Simulation summary

yttrium(III) selenide (Y2Se3) [C2/c, #15] (constrained to the Sc2Se3 lattice) was studied in HSE, where its computed band gap equals 1.2 eV.
Cu2Al3 [P-3m1, #164] was studied in r²SCAN, where its density of states within about 0.2 eV of the Fermi level equals 0.215 states/eV per atom.
Within r²SCAN, CuPt-ordered Ga2AsSb [R3m] (+3% biaxial strain in the (0001) plane) is found to have an energy relative to the unstrained cell of 18.65 meV/atom and a mean in-plane stress, positive in tension of 3.646 GPa.
In2GaAlSbAs2P [Cm, #8] was studied in vdW-DF, where its energy of formation equals -0.3 eV per atom.
Within r²SCAN, Cr4C5 [I4/m, #87] is found to have a density of 5.657 g/cm³, a mean distance to the nearest neighbour of 1.939 Å, a lattice constant a of 6.277 Å, a lattice constant c of 3.995 Å and a mean distance from the Cr site to its 6 nearest neighbours of 1.997 Å.
Rb2PbBrI3 [Immm, #71] was studied in r²SCAN+SOC, where its mean electron mass equals 0.20 electron masses.
Within r²SCAN+D4, SrCuO6I [P312, #149] (ε_[1-100] = +1.5%, uniaxial) is found to have a largest spin moment on one atom of 1.016 μB, an energy relative to the unstrained cell of 1.338 meV/atom and a uniaxial stress, positive in tension of 2.125 GPa.
Zr2SSe2Te [Pm, #6] (ε_[001] = +2.4%, uniaxial) was studied in r²SCAN+rVV10, where its energy relative to the unstrained cell equals 4.611 meV/atom and its uniaxial stress, positive in tension equals 2.326 GPa.
When CrSi2 (P6222) at ambient pressure is measured, the thermal conductivity is 10.6 W/(m K) (293 K), the thermal conductivity is 10.5 W/(m K) (single crystal, in the basal plane, 300 K, less the electrons' part) and the thermal conductivity is 14.5 W/(m K) (single crystal, along c, 300 K, less the electrons' part). C40 chromium disilicide [P6222, #180] (P = 15 GPa) was studied in PET-OMat-S (machine-learned potential), where its mean lattice thermal conductivity at 300 K equals 31.26 W/(m K), its lattice thermal conductivity across the c axis at 300 K equals 29.53 W/(m K), its lattice thermal conductivity along the c axis at 300 K equals 34.71 W/(m K) and its mean lattice thermal conductivity at 300 K with a single isotope of each element equals 32.99 W/(m K).
NbVFe [Imma, #74] (-1.2% (010) biaxial strain) was studied in PET-OMat-S (machine-learned potential), where its volume equals 14 Å³ per atom.
Within GGA-PBEsol, thallium hexafluorophosphate (TlPF6) [R-3m, #166] (+0.8% (0001) biaxial strain) (remark: without LO-TO splitting) is found to have a top optical phonon of 781 cm⁻¹.
Within HSE, LiCaRuGa3 [R3m, #160] (ε_biax = +1.5% in the (0001) plane, all other strains zero) is found to have a computed band gap of 0.0 eV.
Zr4InSnN2 [P-6m2, #187] was studied in HSE, where its density of states within about 0.2 eV of the Fermi level equals 0.359 states/eV per atom, its shear modulus (Hill average) equals 82.45 GPa, its Young's modulus (Hill average) equals 208.8 GPa, its elastic constant C11 equals 248.2 GPa, its elastic constant C12 equals 88.19 GPa and its elastic constant C13 equals 105.7 GPa.
TlSrSCl [R3m] was studied in LDA, where its mean electron mass equals 0.30 electron masses.
Mn2AlSi [I4mm] was studied in r²SCAN, where its lowest optical phonon at the zone centre (negative if imaginary) equals 183.1 cm⁻¹.
mercury(II) molybdate (HgMoO4) [C2/c, #15] (ε_[100] = +0.8%, uniaxial) was studied in HSE, where its computed smallest direct gap equals 3.750 eV.
Within GGA-PBEsol, B7N5P2 [I-4m2, #119] (P = 10 GPa) is found to have a volume of 7 Å³ per atom.
TiV2C2 [Immm, #71] was studied in vdW-DF3-opt2 (remark: without LO-TO splitting), where its top optical phonon equals 696 cm⁻¹.
In3N2 [R-3m, #166] was studied in rVV10, where its elastic constant C33 equals 169.6 GPa, its elastic constant C44 equals 30.50 GPa and its Poisson's ratio (Hill average) equals 0.286.
Sn3Ge2 [Imm2] (at 2 GPa) was studied in GFN1-xTB (tight binding), where its volume equals 29 Å³ per atom.
Nb2Ga [P-62m, #189] was studied in r²SCAN+SOC, where its volume equals 17 Å³ per atom.
Pb2Cd2S3Se [R-3m, #166] was studied in r²SCAN, where its volume equals 24 Å³ per atom.
Within HSE03, Sr3InO [Pm-3m, #221] (ε_biax = +2% in the (001) plane, all other strains zero) is found to have a lowest optical phonon at the zone centre (negative if imaginary) of 72.65 cm⁻¹.
Within r²SCAN, Ti4Ta4CrMo [P-1, #2] is found to have a density of states within about 0.4 eV of the Fermi level of 1.194 states/eV per atom, a highest zone-centre vibration of the computed cell of 262.6 cm⁻¹ and an energy of mixing from Ti2Ta2Mo and Ti2Ta2Cr in the C2/m structure of 5.767 meV/atom.
vanadium ditelluride (VTe2) [P-3m1, #164] (shear strain of +2.4% between the [1-100] and [0001] directions) was studied in LDA, where its net moment equals 0.0 μB per atom.
Ti2AuAg3 [P4mm, #99] was studied in mBEEF, where its net moment equals 0.2 μB per atom.
Within GGA-PBEsol, GeSiC2 [R3m, #160] (ε_[0001] = -0.5%, uniaxial) is found to have an energy relative to the unstrained cell of 0.430 meV/atom and a uniaxial stress, positive in tension of -2.305 GPa.
Within WC, Mg4TaO5 [I4/m, #87] is found to have a computed band gap of 0.0 eV.
When unstrained Cs2NaFeCl6 (Fm-3m) is measured, the highest zone-centre phonon is 299.7 cm⁻¹ (single crystal, 110 K, polarised Raman scattering). Within HSE, elpasolite cesium sodium iron chloride (shear strain of +0.75% between the [001] and [110] directions) (remark: without LO-TO splitting) is found to have a top optical phonon of 286 cm⁻¹.
Within GGA-PBEsol, Ag2ZnSiS2Te2 [C2, #5] (remark: doubtful) is found to have a hole mass (harmonic mean over directions) of 0.305 m_e.
Within GGA-PBEsol, Ba3CaFeRuO9 [P3m1, #156] (remark: doubtful: the cells may be in different spin or electronic states, so their differences needn't come from the stated change) is found to have a highest zone-centre vibration of the computed cell of 756.9 cm⁻¹ and a largest spin moment on one atom of 1.986 μB.
Within r²SCAN+D4+SOC, Ag2ZnSiTe4 [I-42m, #121] is found to have a volume of 30 Å³ per atom.